Computed values

K4H4SeS3 (P1) by PBEsol => atomic volume 31.6 Å³ per atom
ZnCu3S4 (P-43m) by PBEsol => atomic volume 17.5 Å³ per atom
V2Pt3Zn (P4/mmm) by r2SCAN => atomic volume 14.1 Å³ per atom
SrAgCrTe3 (P2_1/m) by r²SCAN+rVV10 => atomic volume 27.2 Å³ per atom
plutonium monoantimonide (Fm-3m) by r2SCAN => atomic volume 31.3 Å³ per atom; vs measured: volume = 30.15 Å³/atom (diffraction)
V5Ir (Cmmm) by r²SCAN+SOC => atomic volume 13.2 Å³ per atom
ZrTaAu8 (Cmmm) by HSEsol => atomic volume 17.4 Å³ per atom
Sr3YZn4 (P4/mmm) by r2SCAN => atomic volume 27.4 Å³ per atom